DFT results

Within optB86b-vdW, fluorite-type CoSi2 is found to have a longitudinal wave velocity vl of 7.42 km s⁻¹, a transverse speed of sound of 3.71 km s⁻¹ and a characteristic Debye temperature Θ of 527 K. Experiment gives CoSi2 (Fm-3m) a Debye temperature of 520 K (calorimetric, low-temperature specific heat). Within vdW-DF-cx, K [Im-3m] is found to have a longitudinal wave velocity vl of 2.39 km s⁻¹, a transverse speed of sound of 1.21 km s⁻¹ and a characteristic Debye temperature Θ of 89.9 K. In the lab, it shows a longitudinal speed of sound of 2.47 km/s (293 K), a transverse speed of sound of 1230 m/s (bcc) and a Debye temperature of 91 K (bcc). C15 RbBi2 was studied in revPBE+D3, where its longitudinal wave velocity vl equals 2.45 km s⁻¹, its transverse speed of sound equals 1.20 km s⁻¹ and its characteristic Debye temperature Θ equals 122 K. Experiment gives RbBi2 (Fd-3m) a Debye temperature of 127 K (single crystal, calorimetric, low-temperature specific heat). 3C-GaP was studied in PBE+D3, where its longitudinal wave velocity vl equals 6.10 km s⁻¹, its transverse speed of sound equals 3.58 km s⁻¹ and its characteristic Debye temperature Θ equals 430 K. When it is measured, the longitudinal speed of sound is 6.33 km/s, the transverse speed of sound is 3.75 km/s and the Debye temperature is 460 K (cubic). LaCoGe3 [I4mm] was studied in rVV10, where its longitudinal wave velocity vl equals 4.64 km s⁻¹, its transverse speed of sound equals 2.62 km s⁻¹ and its characteristic Debye temperature Θ equals 322 K. Tl [P63/mmc] was studied in rev-vdW-DF2, where its longitudinal wave velocity vl equals 1.89 km s⁻¹, its transverse speed of sound equals 0.766 km s⁻¹ and its characteristic Debye temperature Θ equals 81.1 K. Experiment gives it a longitudinal speed of sound of 1630 m/s (hcp), a transverse speed of sound of 480 m/s, or 0.48 km/s and a Debye temperature of 78 K (calorimetric, limit T to 0 K). Within revTPSS, CsCl-type CsBr is found to have a longitudinal wave velocity vl of 2.36 km s⁻¹, a transverse speed of sound of 1.39 km s⁻¹ and a characteristic Debye temperature Θ of 133 K. Experiment gives it a longitudinal speed of sound of 2.464 km/s (CsCl structure, polycrystal, derived from elastic constants and density, VRH average), a transverse speed of sound of 1.408 km/s (CsCl type, single crystal, 298 K, Hill average of single-crystal constants, ultrasonic pulse) and a Debye temperature of 144 K (calorimetric, approximate high-temperature limit). marcasite-type RuSb2 was studied in OFR2, where its longitudinal wave velocity vl equals 5.24 km s⁻¹, its transverse speed of sound equals 3.10 km s⁻¹ and its characteristic Debye temperature Θ equals 366 K. When it is measured, the Debye temperature is 359 K (single crystal, calorimetric, specific heat). Within RPBE, orthorhombic FeSi2 [Cmce] is found to have a longitudinal wave velocity vl of 8.33 km s⁻¹, a transverse speed of sound of 5.05 km s⁻¹ and a characteristic Debye temperature Θ of 712 K. As measured, it has a Debye temperature of 640 K (β). tetragonal YNi2B2C [I4/mmm] was studied in revPBE, where its longitudinal wave velocity vl equals 6.73 km s⁻¹, its transverse speed of sound equals 3.48 km s⁻¹ and its characteristic Debye temperature Θ equals 516 K. Experiment gives it a Debye temperature of 489 K (calorimetric, specific heat). pyrite-type PtSb2 [Pa-3] was studied in DFT-r2SCAN, where its longitudinal wave velocity vl equals 4.47 km s⁻¹, its transverse speed of sound equals 2.58 km s⁻¹ and its characteristic Debye temperature Θ equals 298 K. When PtSb2 (Pa-3) is measured, the Debye temperature is 325 K (single crystal, 300 K, calorimetric, approximate, heat capacity). cubic Ce3Pd3Bi4 [I-43d] was studied in DFT-PBEsol, where its longitudinal wave velocity vl equals 3.60 km s⁻¹, its transverse speed of sound equals 1.90 km s⁻¹ and its characteristic Debye temperature Θ equals 219 K. orthorhombic CaMgSi [Pnma] was studied in OFR2, where its longitudinal wave velocity vl equals 7.04 km s⁻¹, its transverse speed of sound equals 4.38 km s⁻¹ and its characteristic Debye temperature Θ equals 509 K. Within DFT-PBE, B1 KF is found to have a longitudinal wave velocity vl of 4.60 km s⁻¹, a transverse speed of sound of 2.62 km s⁻¹ and a characteristic Debye temperature Θ of 318 K. In experiments on KF (Fm-3m), the longitudinal speed of sound is 4.641 km/s (298 K), the transverse speed of sound is 2.549 km/s (rock salt, 300 K, Hill average of single-crystal constants, ultrasonic pulse) and the Debye temperature is 336 K (from elastic constants at 4.2 K). Within revPBE+D3, diamond-cubic Ge is found to have a longitudinal wave velocity vl of 4.97 km s⁻¹, a transverse speed of sound of 3.05 km s⁻¹ and a characteristic Debye temperature Θ of 351 K. In experiments on it, the longitudinal speed of sound is 5400 m/s (low frequency), the transverse speed of sound is 3.26 km/s and the Debye temperature is 360 K (3-layer polytype, calorimetric, fitted where Cm = half of 3R). α-Mn2SiO4 was studied in SCAN, where its longitudinal wave velocity vl equals 6.88 km s⁻¹, its transverse speed of sound equals 3.46 km s⁻¹ and its characteristic Debye temperature Θ equals 510 K. Experimentally, it has a longitudinal speed of sound of 6.99 km/s (300 K, isotropic average, from elastic constants), a transverse speed of sound of 3.636 km/s (olivine, single crystal, 298 K, Hill average of single-crystal constants, resonance) and a Debye temperature of 533 K (single crystal, from elastic constants, mean sound speed from measured single-crystal elastic constants).